Formula; Space group; Case; experimental value; Functional; Result
antifluorite Rb2Te; Fm-3m; -3% uniaxial strain along [001]; -; DFT (r2SCAN); "energy relative to the unstrained cell 2.225 meV/atom; uniaxial stress, positive in tension -0.442 GPa"
B2 MgAg; Pm-3m; +4.5% biaxial strain in the (001) plane, other dimensions held; -; PET-MAD-S 1.6 (machine-learned potential); "energy relative to the unstrained cell 28.13 meV/atom; mean in-plane stress, positive in tension 5.090 GPa"
MgZn₂Se₂Te; P3m1, trigonal; -; -; DFT-PBEsol; "hole mass (harmonic mean over directions) 0.243 m_e; shear modulus (Hill average) 19.94 GPa; Young's modulus (Hill average) 53.12 GPa; elastic constant C11 86.72 GPa; elastic constant C12 38.21 GPa"
fluorite cadmium fluoride; -; (001)-plane biaxial strain: -1.6%; unstrained CdF2 (Fm-3m): thermal conductivity = 4.4 W/(m K) (300 K, steady-state longitudinal heat flow); PET-OMat-S (machine-learned potential); "mean lattice thermal conductivity at 300 K 3.489 W/(m K); lattice thermal conductivity across the c axis at 300 K 3.434 W/(m K); lattice thermal conductivity along the c axis at 300 K 3.599 W/(m K); mean lattice thermal conductivity at 300 K with a single isotope of each element 3.496 W/(m K)"
CuZn2O3; I4/mmm; -; -; DFT-PBEsol; formation energy -1.07 eV per atom
zinc blende cadmium selenide; -; -; CdSe (P63mc): Poisson's ratio = 0.37, longitudinal speed of sound = 3.57 km/s (single crystal, low temperature, resonant Brillouin scattering), transverse speed of sound = 1.59 km/s, Debye temperature = 181 K; DFT-PBEsol; "Poisson's ratio (Hill average) 0.363; longitudinal speed of sound in a polycrystal 3.560 km/s; transverse speed of sound in a polycrystal 1.648 km/s; elastic Debye temperature 181.8 K"
ScAgSn; F4̄3m, cubic; -; -; DFT (r2SCAN); formation energy -0.49 eV per atom
aluminum arsenide; -; under uniaxial strain of -3% in the [111] direction, other dimensions fixed; unstrained AlAs (zincblende, F-43m): electron mass = 0.35 m_e (300 K); DFT-PBEsol; electron effective mass 0.31 electron masses